Relaxed structures from a DFT study of Sr on Y's site in YOF (R-3m)

They can include metastable forms and reference structures, such as a clean host or a free molecule. Learned potentials proposed many of the starting structures, and made any amorphous part.

A periodic cell (F22O22SrY21, net moment 1 μB), relaxed in HSE06:
66
Lattice="7.5924 -6.5752 0 -7.5924 -2.1917 6.2998 -1.8981 -7.6711 -6.2998" pbc="T T T"
F -0.063 -8.728 -5.581
Y 3.688 -13.084 -4.585
Y -1.898 -10.001 -4.572
Y 1.896 -9.843 -4.569
O -1.9 -7.679 -4.112
O 0.032 -10.982 -4.027
O 3.786 -10.924 -4.038
O 1.933 -7.675 -4.029
O -1.9 -9.977 -2.368
O -3.876 -6.521 -2.385
O 0.091 -6.523 -2.377
O 0 -13.154 -2.298
O -5.693 -9.866 -2.315
O 1.904 -9.855 -2.313
O 5.688 -9.865 -2.31
Y 0.011 -10.966 -1.751
Y 3.792 -10.954 -1.759
Y -5.691 -7.667 -1.765
Y -0.002 -4.38 -1.764
Y -3.802 -10.959 -1.745
Y 1.899 -7.669 -1.746
Y 5.696 -7.679 -1.731
Sr -1.894 -7.671 -1.536
F -1.887 -12.096 -0.665
F 1.891 -12.053 -0.69
F -5.723 -12.034 -0.669
F -7.565 -8.755 -0.695
F 3.815 -8.757 -0.677
F 1.898 -5.471 -0.678
F -0.005 -2.219 -0.687
F -3.882 -8.797 -0.641
F 0.079 -8.809 -0.642
F -1.901 -5.386 -0.63
F -1.893 -14.327 0.721
F -3.771 -10.961 0.674
F -0.006 -10.955 0.694
F 1.897 -7.665 0.692
F -5.692 -7.638 0.706
F 5.745 -7.647 0.715
F -3.838 -4.38 0.691
F 0.014 -4.408 0.711
F 3.793 -4.378 0.677
F -1.897 -7.676 0.849
Y -1.899 -12.042 1.735
Y 3.788 -8.773 1.733
Y -7.479 -8.694 1.723
Y 1.884 -5.503 1.743
Y -5.693 -5.449 1.74
Y -3.778 -8.772 1.76
Y 0.007 -8.771 1.768
Y -1.92 -5.492 1.765
O -1.891 -9.875 2.317
O 1.894 -9.85 2.311
O -3.817 -6.568 2.311
O 0 -6.574 2.323
O 3.769 -6.586 2.269
O -7.588 -6.536 2.276
O -1.927 -3.315 2.273
O -3.795 -8.768 4.012
O 0.001 -8.77 4.029
O -5.699 -5.466 4.006
O -1.912 -5.477 4.022
Y -3.814 -6.575 4.554
Y -0.001 -6.574 4.569
Y -5.691 -3.28 4.566
F -1.913 -7.665 5.604

A periodic cell (F22O22SrY21, net moment 1 μB), relaxed in HSE06 with forces of up to 0.10 eV/Å left:
66
Lattice="7.5924 -6.5752 0 -7.5924 -2.1917 6.2998 -1.8981 -7.6711 -6.2998" pbc="T T T"
F 0.034 -8.793 -5.624
Y 3.825 -13.256 -4.696
Y 1.868 -9.871 -4.553
Y -1.897 -9.889 -4.543
O -1.902 -7.703 -4.126
O 0.036 -10.97 -4.014
O 1.91 -7.689 -4.033
O 3.788 -11.111 -3.914
O -3.887 -6.341 -2.443
O 0.009 -13.154 -2.303
O -1.895 -10.017 -2.33
O -5.72 -9.857 -2.295
O 1.915 -9.84 -2.308
O 5.673 -9.837 -2.307
O 0.125 -6.493 -2.338
Y -3.792 -10.97 -1.754
Y -5.747 -7.671 -1.753
Y 5.706 -7.661 -1.771
Y 1.901 -7.644 -1.758
Y 0.001 -10.959 -1.743
Sr -1.871 -7.662 -1.662
Y 0.001 -4.373 -1.738
Y 3.793 -10.841 -1.623
F -5.691 -12.061 -0.706
F -1.891 -12.087 -0.668
F 1.905 -12.053 -0.67
F -7.597 -8.754 -0.695
F -3.882 -8.755 -0.685
F 0.082 -8.805 -0.653
F 3.781 -8.73 -0.679
F 1.934 -5.453 -0.662
F -0.003 -2.184 -0.708
F -1.919 -5.376 -0.634
F 5.664 -7.713 0.649
F -1.922 -14.227 0.681
F -3.787 -11.069 0.744
F -0.013 -10.977 0.697
F -5.724 -7.656 0.696
F 1.907 -7.651 0.705
F -3.836 -4.36 0.707
F 0.02 -4.376 0.7
F 3.844 -4.381 0.67
F -1.901 -7.666 0.815
Y -1.858 -12.06 1.744
Y -7.595 -8.775 1.746
Y -3.802 -8.765 1.741
Y 0.003 -8.756 1.737
Y -5.713 -5.481 1.748
Y 1.916 -5.48 1.728
Y 3.774 -8.773 1.762
Y -1.895 -5.481 1.751
O -1.894 -9.875 2.282
O 1.881 -9.866 2.303
O -7.61 -6.552 2.295
O -3.817 -6.561 2.294
O 0.02 -6.555 2.3
O 3.814 -6.595 2.295
O -1.935 -3.295 2.29
O -3.787 -8.756 3.986
O -0.003 -8.754 3.995
O -5.701 -5.475 4.004
O -1.897 -5.489 4.002
Y -3.811 -6.564 4.545
Y 0.006 -6.562 4.546
Y -5.705 -3.289 4.565
F -1.889 -7.686 5.582

A periodic cell (F22O22SrY21, charge +2, net moment 1 μB), relaxed in HSE06 with forces of up to 0.29 eV/Å left:
66
Lattice="7.5924 -6.5752 0 -7.5924 -2.1917 6.2998 -1.8981 -7.6711 -6.2998" pbc="T T T"
F 0.004 -8.973 -5.576
F 1.548 -11.865 -5.212
Y 2.053 -9.763 -4.592
Y 3.74 -13.102 -4.531
O -1.964 -7.637 -4.188
O 3.847 -10.926 -4.038
O 1.917 -7.67 -4.041
O -0.508 -10.665 -3.559
O -1.336 -10.042 -2.757
O 1.873 -9.949 -2.368
O 0.062 -13.129 -2.298
O 5.714 -9.864 -2.329
O -3.931 -6.495 -2.325
O 0.136 -6.524 -2.343
Y 3.842 -10.951 -1.763
Y -5.659 -7.732 -1.762
Y 1.898 -7.684 -1.783
Y 5.63 -7.675 -1.817
Y 0.031 -4.406 -1.767
Y -3.954 -11.062 -1.706
Sr -1.871 -7.573 -1.659
Y 0.256 -11.096 -1.41
F -3.69 -8.949 -0.851
F -1.881 -11.8 -0.83
F -0.062 -2.16 -0.799
F -5.655 -12.128 -0.67
F 0.013 -8.904 -0.655
F -7.607 -8.822 -0.672
F 3.721 -8.815 -0.743
F 1.992 -5.53 -0.637
F -1.825 -5.346 -0.616
F 2 -12.063 -0.546
F -1.871 -14.107 0.588
F -5.619 -7.729 0.627
F 5.551 -7.675 0.552
F -3.795 -10.971 0.673
F 1.852 -7.719 0.697
F 0.03 -11.016 0.786
F -1.911 -7.63 0.798
F -3.744 -4.355 0.769
F 0.175 -4.279 0.76
Y -0.232 -2.012 1.386
Y -7.58 -8.755 1.731
Y 3.746 -8.82 1.747
Y -3.782 -8.74 1.719
Y 1.885 -5.688 1.711
Y -1.861 -12.063 1.751
Y -0.049 -8.767 1.77
Y -5.662 -5.494 1.814
Y -1.884 -5.464 1.762
O -1.915 -9.873 2.259
O 1.847 -9.868 2.324
O 3.783 -6.662 2.272
O -7.558 -6.595 2.28
O -3.789 -6.564 2.322
O -0.003 -6.575 2.314
O -1.84 -3.193 2.363
O -3.813 -8.777 3.957
O -0.073 -8.722 4.034
O -5.689 -5.483 4.047
O -1.899 -5.497 4.002
O -3.855 -2.259 4.012
Y -3.819 -6.609 4.533
Y -5.751 -3.283 4.549
Y -0.007 -6.564 4.572
F -2.062 -7.559 5.721

A periodic cell (F22O22SrY21, charge +3), relaxed in DD-RSH-CAM with forces of up to 0.17 eV/Å left:
66
Lattice="7.5924 -6.5752 0 -7.5924 -2.1917 6.2998 -1.8981 -7.6711 -6.2998" pbc="T T T"
F 0 -8.941 -5.58
F 1.547 -11.876 -5.239
Y 2.046 -9.785 -4.59
Y 3.734 -13.11 -4.535
O -1.967 -7.644 -4.196
O 3.842 -10.93 -4.033
O 1.898 -7.69 -4.023
O -0.519 -10.622 -3.533
O -1.334 -10.031 -2.731
O 0.108 -6.354 -2.463
O 1.884 -9.946 -2.355
O 0.069 -13.118 -2.304
O 5.732 -9.849 -2.326
O -3.924 -6.489 -2.326
Y 3.835 -10.951 -1.754
Y -5.653 -7.724 -1.775
Y 1.954 -7.689 -1.792
Y 5.643 -7.652 -1.816
Y -3.962 -11.062 -1.7
Sr -1.893 -7.543 -1.659
Y 0.027 -4.294 -1.623
Y 0.251 -11.102 -1.392
F -3.684 -8.949 -0.858
F -1.89 -11.793 -0.824
F 3.713 -8.803 -0.767
F -0.057 -2.117 -0.777
F -5.656 -12.116 -0.665
F 0.027 -8.88 -0.661
F -7.61 -8.825 -0.711
F 1.947 -5.552 -0.656
F -1.798 -5.341 -0.591
F 2 -12.057 -0.538
F 5.55 -7.692 0.549
F -1.813 -14.086 0.583
F -5.631 -7.744 0.613
F -3.805 -10.981 0.694
F 1.861 -7.714 0.698
F 0.206 -4.239 0.75
F 0.022 -11.17 0.828
F -1.922 -7.632 0.799
F -3.75 -4.369 0.775
Y -0.25 -2.02 1.409
Y -7.597 -8.865 1.581
Y 3.748 -8.823 1.738
Y -3.785 -8.746 1.71
Y 1.898 -5.696 1.708
Y -1.911 -12.063 1.763
Y -0.052 -8.759 1.765
Y -5.621 -5.509 1.82
Y -1.897 -5.473 1.778
O -1.917 -9.88 2.251
O 1.841 -9.883 2.297
O 3.791 -6.662 2.269
O -3.792 -6.575 2.338
O -0.002 -6.566 2.302
O -7.52 -6.781 2.405
O -1.848 -3.207 2.362
O -3.813 -8.779 3.956
O -0.071 -8.709 4.011
O -5.695 -5.465 4.05
O -1.911 -5.5 4.007
O -3.856 -2.256 3.998
Y -5.747 -3.271 4.516
Y -3.82 -6.605 4.551
Y -0.012 -6.545 4.557
F -2.05 -7.561 5.722

A periodic cell (F22O22SrY21, charge +1), relaxed in DD-RSH-CAM with forces of up to 0.21 eV/Å left:
66
Lattice="7.5924 -6.5752 0 -7.5924 -2.1917 6.2998 -1.8981 -7.6711 -6.2998" pbc="T T T"
F 0.027 -8.901 -5.636
F 1.599 -11.879 -5.293
Y 3.754 -13.113 -4.536
Y 1.974 -9.782 -4.54
O -1.948 -7.634 -4.183
O 3.823 -10.929 -4.026
O 1.91 -7.671 -4.01
O -0.376 -10.752 -3.69
O -1.331 -10.134 -2.765
O 0.048 -13.162 -2.268
O -5.734 -9.915 -2.297
O 1.92 -9.917 -2.316
O 5.706 -9.856 -2.321
O -3.926 -6.509 -2.327
O 0.143 -6.508 -2.34
Y -5.668 -7.721 -1.754
Y 5.646 -7.674 -1.786
Y 0.016 -4.398 -1.765
Y -3.907 -11.055 -1.738
Y 3.837 -10.963 -1.75
Y 1.906 -7.668 -1.749
Sr -1.847 -7.638 -1.684
Y 0.202 -11.062 -1.491
F -3.686 -8.963 -0.831
F -0.042 -2.159 -0.769
F -5.642 -12.107 -0.706
F -1.909 -11.874 -0.745
F -7.607 -8.81 -0.673
F 3.75 -8.782 -0.709
F 1.958 -12.071 -0.574
F 0.05 -8.875 -0.622
F 1.986 -5.5 -0.645
F -1.865 -5.381 -0.642
F -1.886 -14.136 0.611
F -5.618 -7.739 0.636
F 5.602 -7.676 0.592
F -3.836 -10.972 0.711
F 1.857 -7.662 0.723
F -3.779 -4.36 0.745
F 0.089 -4.329 0.686
F 0.017 -11 0.755
F -1.914 -7.644 0.811
Y -0.155 -2.063 1.469
Y -1.887 -12.062 1.74
Y -7.586 -8.755 1.731
Y -3.789 -8.757 1.73
Y 3.751 -8.788 1.734
Y -1.901 -5.465 1.742
Y -0.034 -8.753 1.77
Y 1.858 -5.584 1.763
Y -5.678 -5.483 1.786
O -1.908 -9.873 2.275
O 1.853 -9.86 2.316
O -7.571 -6.582 2.271
O -3.805 -6.564 2.319
O -0.009 -6.56 2.323
O 3.769 -6.626 2.278
O -1.89 -3.222 2.329
O -3.803 -8.772 3.967
O -0.061 -8.725 4.032
O -5.7 -5.472 4.029
O -1.904 -5.496 3.988
Y -3.823 -6.594 4.536
Y -0.009 -6.563 4.585
Y -5.731 -3.272 4.553
F -2.047 -7.565 5.703

A periodic cell (F22O22SrY21, net moment 1 μB), relaxed in DD-RSH-CAM:
66
Lattice="7.5924 -6.5752 0 -7.5924 -2.1917 6.2998 -1.8981 -7.6711 -6.2998" pbc="T T T"
F 0.026 -8.791 -5.613
Y 3.849 -13.18 -4.699
Y -1.889 -9.878 -4.552
Y 1.912 -9.877 -4.566
O -1.913 -7.675 -4.099
O 0.046 -10.976 -4.015
O 3.8 -11.027 -3.958
O 1.924 -7.688 -4.024
O 1.958 -14.209 -3.944
O -0.009 -13.171 -2.291
O -1.886 -10.029 -2.338
O -5.728 -9.875 -2.298
O 1.914 -9.841 -2.31
O 5.682 -9.83 -2.302
O -3.92 -6.503 -2.3
O 0.136 -6.499 -2.329
Y -3.792 -10.978 -1.755
Y 5.706 -7.656 -1.764
Y 1.915 -7.642 -1.755
Y 0.011 -10.977 -1.747
Y 3.797 -10.822 -1.697
Y -5.807 -7.745 -1.685
Y 0 -4.377 -1.75
Sr -1.818 -7.723 -1.63
F -5.695 -12.068 -0.706
F -1.904 -12.093 -0.676
F 1.895 -12.06 -0.696
F -7.612 -8.782 -0.691
F -3.885 -8.763 -0.682
F 3.791 -8.741 -0.697
F -1.957 -5.405 -0.684
F 1.935 -5.449 -0.659
F -0.005 -2.181 -0.697
F 0.109 -8.809 -0.638
F -1.903 -14.238 0.666
F -3.785 -10.992 0.688
F -0.014 -10.974 0.691
F -5.737 -7.662 0.699
F 5.66 -7.676 0.658
F 1.946 -7.635 0.726
F 0.003 -4.381 0.692
F 3.842 -4.394 0.664
F -3.838 -4.347 0.687
F -1.897 -7.665 0.82
Y -1.899 -12.059 1.733
Y -3.796 -8.762 1.74
Y 0.002 -8.761 1.745
Y -5.721 -5.469 1.734
Y -1.906 -5.473 1.735
Y 1.92 -5.471 1.738
Y -7.591 -8.773 1.763
Y 3.79 -8.758 1.757
O -1.899 -9.872 2.29
O 1.885 -9.858 2.3
O -7.622 -6.556 2.29
O -3.826 -6.554 2.283
O 0.015 -6.555 2.294
O -1.93 -3.282 2.282
O -0.004 -8.759 3.994
O -3.786 -8.749 3.988
O -5.711 -5.475 3.994
O -1.908 -5.485 3.984
Y -3.817 -6.561 4.536
Y -0.013 -6.563 4.538
Y -5.714 -3.305 4.563
F -1.886 -7.671 5.587

A periodic cell (F22O22SrY21, charge -1), relaxed in DD-RSH-CAM:
66
Lattice="7.5924 -6.5752 0 -7.5924 -2.1917 6.2998 -1.8981 -7.6711 -6.2998" pbc="T T T"
F 0.037 -8.784 -5.634
Y 1.914 -9.868 -4.569
Y 3.806 -13.157 -4.547
Y -1.895 -9.864 -4.549
O -1.893 -7.679 -4.12
O 0.036 -10.965 -4.023
O 3.815 -10.941 -4.02
O 1.92 -7.691 -4.021
O 0 -13.153 -2.302
O -1.9 -10.025 -2.343
O -5.709 -9.872 -2.314
O 1.905 -9.866 -2.317
O 5.693 -9.85 -2.302
O -3.936 -6.497 -2.337
O 0.14 -6.492 -2.336
Y -3.794 -10.965 -1.756
Y 0 -10.965 -1.754
Y 3.786 -10.957 -1.755
Y -5.699 -7.666 -1.753
Y 1.899 -7.667 -1.753
Y 5.692 -7.674 -1.739
Y 0.002 -4.38 -1.747
Sr -1.899 -7.673 -1.645
F -5.684 -12.067 -0.704
F -1.895 -12.089 -0.674
F 1.857 -12.041 -0.655
F -7.596 -8.768 -0.696
F -3.889 -8.812 -0.651
F 0.083 -8.814 -0.653
F 3.784 -8.765 -0.698
F 1.938 -5.457 -0.655
F -0.001 -2.179 -0.692
F -1.901 -5.379 -0.64
F -1.895 -14.234 0.68
F -3.779 -10.97 0.679
F -0.026 -10.953 0.704
F -5.713 -7.657 0.708
F 1.897 -7.663 0.695
F 5.661 -7.689 0.67
F -3.837 -4.381 0.694
F 0.02 -4.377 0.702
F 3.827 -4.383 0.687
F -1.904 -7.667 0.829
Y -1.899 -12.05 1.736
Y -3.803 -8.766 1.744
Y -0.007 -8.762 1.747
Y 3.783 -8.771 1.732
Y -5.712 -5.474 1.74
Y -1.904 -5.476 1.742
Y 1.907 -5.477 1.737
Y -7.595 -8.768 1.753
O -1.906 -9.865 2.31
O 1.879 -9.861 2.302
O -3.818 -6.563 2.308
O 0.011 -6.563 2.306
O 3.78 -6.596 2.28
O -7.606 -6.549 2.289
O -1.93 -3.296 2.275
O -3.795 -8.762 4.001
O -0.002 -8.764 4.003
O -5.698 -5.471 4.008
O -1.899 -5.487 3.997
Y -3.802 -6.574 4.557
Y 0.002 -6.57 4.562
Y -5.695 -3.283 4.561
F -1.895 -7.672 5.597

A periodic cell (F22O22SrY21, net moment 1 μB), relaxed in DD-RSH-CAM:
66
Lattice="7.5924 -6.5752 0 -7.5924 -2.1917 6.2998 -1.8981 -7.6711 -6.2998" pbc="T T T"
F -0.064 -8.727 -5.577
Y 3.676 -13.076 -4.587
Y -1.898 -10.017 -4.574
Y 1.894 -9.839 -4.569
O -1.899 -7.68 -4.126
O 0.033 -10.988 -4.028
O 3.781 -10.92 -4.039
O 1.938 -7.67 -4.03
O -1.9 -9.99 -2.373
O -3.887 -6.514 -2.391
O 0.099 -6.517 -2.384
O -0.001 -13.154 -2.299
O -5.692 -9.865 -2.317
O 1.902 -9.853 -2.315
O 5.688 -9.866 -2.312
Y 0.01 -10.967 -1.751
Y 3.789 -10.954 -1.759
Y -5.691 -7.665 -1.766
Y -0.001 -4.38 -1.765
Y -3.801 -10.96 -1.745
Y 1.898 -7.667 -1.746
Y 5.697 -7.68 -1.729
Sr -1.895 -7.672 -1.537
F -1.887 -12.101 -0.662
F 1.887 -12.05 -0.689
F -5.723 -12.034 -0.669
F -7.562 -8.754 -0.694
F 3.816 -8.756 -0.677
F 1.901 -5.469 -0.677
F -0.005 -2.222 -0.686
F -3.884 -8.797 -0.641
F 0.079 -8.809 -0.642
F -1.902 -5.385 -0.629
F -1.893 -14.329 0.726
F -3.769 -10.961 0.674
F -0.007 -10.953 0.697
F 1.897 -7.666 0.693
F -5.69 -7.636 0.709
F 5.747 -7.646 0.72
F -3.84 -4.379 0.693
F 0.014 -4.411 0.714
F 3.792 -4.377 0.679
F -1.897 -7.677 0.851
Y -1.899 -12.042 1.735
Y 3.788 -8.773 1.733
Y -7.466 -8.685 1.719
Y 1.881 -5.507 1.743
Y -5.692 -5.445 1.739
Y -3.774 -8.772 1.76
Y 0.007 -8.772 1.768
Y -1.923 -5.497 1.765
O -1.89 -9.875 2.32
O 1.894 -9.848 2.314
O -3.818 -6.568 2.312
O -0.001 -6.576 2.325
O 3.765 -6.585 2.268
O -7.584 -6.533 2.275
O -1.928 -3.321 2.273
O -3.794 -8.768 4.01
O 0.002 -8.771 4.029
O -5.698 -5.466 4.004
O -1.911 -5.478 4.02
Y -3.813 -6.575 4.554
Y -0.001 -6.575 4.572
Y -5.69 -3.279 4.568
F -1.915 -7.664 5.605

A periodic cell (F22O22SrY21, charge +2, net moment 1 μB), relaxed in DD-RSH-CAM with forces of up to 0.39 eV/Å left:
66
Lattice="7.5924 -6.5752 0 -7.5924 -2.1917 6.2998 -1.8981 -7.6711 -6.2998" pbc="T T T"
F 0.003 -8.977 -5.58
F 1.541 -11.862 -5.175
Y 2.059 -9.763 -4.594
Y 3.738 -13.102 -4.528
O -1.966 -7.632 -4.197
O 3.852 -10.924 -4.039
O 1.919 -7.672 -4.039
O -0.519 -10.65 -3.555
O -1.319 -10.037 -2.761
O 1.877 -9.948 -2.367
O 0.066 -13.131 -2.297
O 5.715 -9.866 -2.331
O -3.936 -6.49 -2.324
O 0.14 -6.52 -2.342
Y 3.839 -10.948 -1.764
Y -5.66 -7.733 -1.763
Y 1.902 -7.682 -1.784
Y 5.632 -7.68 -1.816
Y 0.033 -4.401 -1.769
Y -3.963 -11.067 -1.701
Sr -1.872 -7.565 -1.649
Y 0.255 -11.094 -1.41
F -3.694 -8.953 -0.861
F -1.882 -11.79 -0.84
F -0.061 -2.159 -0.796
F -5.648 -12.138 -0.665
F -7.61 -8.825 -0.673
F 3.722 -8.814 -0.747
F 0.018 -8.908 -0.649
F 2.004 -5.53 -0.632
F -1.825 -5.343 -0.614
F 1.99 -12.053 -0.541
F 5.559 -7.688 0.546
F -1.866 -14.095 0.578
F -5.617 -7.733 0.624
F -3.801 -10.972 0.671
F 1.854 -7.718 0.701
F 0.027 -11.021 0.779
F -1.913 -7.631 0.806
F -3.745 -4.354 0.776
F 0.178 -4.276 0.759
Y -0.231 -2.013 1.383
Y -1.859 -12.061 1.749
Y -7.577 -8.753 1.732
Y 3.749 -8.824 1.746
Y -3.782 -8.741 1.719
Y 1.888 -5.695 1.705
Y -0.051 -8.769 1.768
Y -5.666 -5.491 1.81
Y -1.885 -5.466 1.762
O -1.915 -9.875 2.261
O 1.844 -9.868 2.324
O 3.784 -6.67 2.273
O -7.559 -6.597 2.28
O -3.794 -6.564 2.32
O 0.001 -6.577 2.313
O -1.842 -3.193 2.365
O -3.809 -8.779 3.953
O -0.075 -8.721 4.032
O -5.689 -5.484 4.042
O -1.902 -5.499 3.997
O -3.861 -2.266 4.014
Y -3.82 -6.612 4.524
Y -5.756 -3.286 4.549
Y -0.007 -6.563 4.569
F -2.074 -7.553 5.73
